DFT results

At the LDA level, cubic HfCo2 [Fd-3m] shows a mean atomic volume of 12.5 Å3/atom. Measurements on HfCo2 (Fd-3m) find a volume of 13.68 Å³/atom (diffraction). According to HSE06, tetragonal ordered PbHf0.5Ti0.5O3 [P4/mmm] has a calculated direct gap E_g,dir of 2.835 eV.